compound & symmetry & case & functional & remark & result & observed \\
\hline
CsCl-type CoSi & - & titanium substituting for cobalt ($\mathrm{Ti_{Co}}$), Ti doping level: 12.5% & PBEsol+DMFT & - & highest long-lived on-site d-electron moment in the paramagnetic (PM) phase 0.255 μB; max. instantaneous d moment 1.692 μB & - \\
NbLaBa$_{2}$O$_{6}$ & #14 & - & r2SCAN meta-GGA & - & a 6.153 Å; b lattice parameter 6.103 Å; length of lattice vector c 10.54 Å & - \\
Ni$_{2}$RuSc$_{5}$ & #140 & neutral interstitial nitrogen ($\mathrm{N_{i}}$), simulation box of 32 atoms & HSE06 hybrid DFT & - & density of states within about 0.4 eV of the Fermi energy 0.592 states/eV per atom & - \\
Cu2CdSiS2Te2 & Fmm2 & - & GGA-PBEsol & - & lowest optical phonon frequency at Γ (imaginary shown as negative) 40.58 1/cm & - \\
TiSe & #62 & - & r2SCAN meta-GGA & - & a 6.457 Å; b lattice parameter 3.480 Å; length of lattice vector c 6.238 Å; ρ$_{calc}$ 6.010 g/cm³; mean nearest-neighbor separation 2.531 Å; shortest interatomic distance 2.531 Å & a = 6.462, b = 3.494, c = 6.222 Å (diffraction, on the paper's own axes) \\
Co$_{3}$Mo$_{2}$Si$_{4}$ & #44 & (1 0 0) face, film thickness 7.7 Å & GGA-PBEsol & - & density of states within about 0.2 eV of the Fermi energy 0.439 states/eV per atom & - \\
Pd$_{3}$Fe & #194 & chromium substituting for iron ($\mathrm{Cr_{Fe}}$), on 1 of 6 sublattice sites & GGA-PBEsol & - & density of states within about 0.4 eV of the Fermi energy 0.983 states/eV per atom; spin polarisation near the Fermi level -11.52 %; total spin magnetic moment of the cell 24.05 μB; highest spin moment of any atom 3.316 μB & - \\
AuAsO$_{4}$ & #82 & (1 0 0) face, film thickness 6.0 Å & HSEsol+SOC & - & calculated direct band gap 3.433 eV & - \\
Zr$_{5}$Ge$_{4}$ & #193 & molybdenum substituting for zirconium ($\mathrm{Mo_{Zr}}$) (8-fold site), on 1 of 20 sublattice sites & r2SCAN meta-GGA & - & density of states within about 0.4 eV of the Fermi energy 0.399 states/eV per atom & - \\
Li2In4Bi2Se3S & C2 & - & GGA-PBEsol & - & formation energy -0.5 eV per atom & - \\
Al$_{4}$GaInP$_{6}$ & #156 & neutral aluminum vacancy ($\mathrm{V_{Al}}$) (site 2 of 4), simulation box of 36 atoms & r2SCAN+D4 & - & total spin magnetic moment of the cell 2.995 μB; highest spin moment of any atom 0.395 μB & - \\
BiIrO$_{4}$ & #14 & - & GGA-PBEsol & - & formation energy -1.0 eV per atom & - \\
Ga$_{3}$Pd$_{2}$RhY$_{3}$ & #189 & - & r2SCAN meta-GGA & - & density of states within about 0.4 eV of the Fermi energy 0.649 states/eV per atom & - \\
Cu$_{2}$GeTe$_{3}$ & #8 & palladium substituting for copper ($\mathrm{Pd_{Cu}}$), on 1 of 10 sublattice sites & r2SCAN+SOC & doubtful: it includes the strain energy of another functional's geometry & substitution energy 0.1 eV & - \\
Ta$_{3}$Hf$_{2}$Ge$_{4}$ & #14 & neutral germanium-on-tantalum antisite ($\mathrm{Ge_{Ta}}$) (14-fold site), simulation box of 36 atoms & GGA-PBEsol & - & density of states within about 0.4 eV of the Fermi energy 0.376 states/eV per atom & - \\
Co$_{2}$CrGe Heusler alloy & - & - & LDA+SOC & - & density of states within about 0.2 eV of the Fermi energy 0.765 states/eV per atom; highest spin moment of any atom 2.044 μB; max. abs. orbital moment on a single atom 0.027 μB & - \\